Computed values

Q: What does r2SCAN+rVV10 give for YGeF7 [Pmmn]?
A: The average volume per atom is 12 A^3/atom.

Q: What does r2SCAN+rVV10 give for VNbAl2Te6 [P-1]?
A: The average volume per atom is 30 A^3/atom.

Q: What does r2SCANh give for GaNaS2 [I-42d]?
A: The average volume per atom is 23 A^3/atom.

Q: What does r2SCAN+rVV10 give for RhAlS3 [P21/m]?
A: The average volume per atom is 17 A^3/atom.

Task: estimate the r²SCAN result for Ga5W2 [P4/mbm] (spin-restricted).
Answer: average volume per atom 16 A^3/atom

Task: estimate the r²SCAN result for Hf7Si [Pnma].
Answer: average volume per atom 21 A^3/atom

Q: What does r²SCAN give for Ga6Mn2P [Cmm2]?
A: The average volume per atom is 17 A^3/atom.

Q: What does r²SCAN give for MnTc3Re3B3 [P63mc]?
A: The average volume per atom is 12 A^3/atom.

Q: What does r2SCAN+rVV10 give for LiGeSe [P-3m1]?
A: The average volume per atom is 22 A^3/atom.

Task: estimate the r²SCAN result for GeSe2S [P21/c].
Answer: average volume per atom 28 A^3/atom

Task: estimate the r2SCAN+rVV10 result for ZrCrSe3F [C2/m].
Answer: average volume per atom 21 A^3/atom

Task: estimate the r²SCAN result for Ta5N3 [Pca21].
Answer: average volume per atom 13 A^3/atom

Q: What does r²SCAN give for RuI3 [P-62m]?
A: The average volume per atom is 36 A^3/atom.

Task: estimate the r²SCAN result for TiMg3O5 [R-3m].
Answer: average volume per atom 10 A^3/atom

Task: estimate the r²SCAN result for ordered Ba0.25Sr1.75TiTcO6 [Pmmm].
Answer: average volume per atom 12 A^3/atom

Q: What does r²SCAN give for NiPbF6 [Fm-3m]?
A: The average volume per atom is 17 A^3/atom.
Experiment gives NiPbF6 (R-3) a volume of 13.71 Å³/atom (diffraction).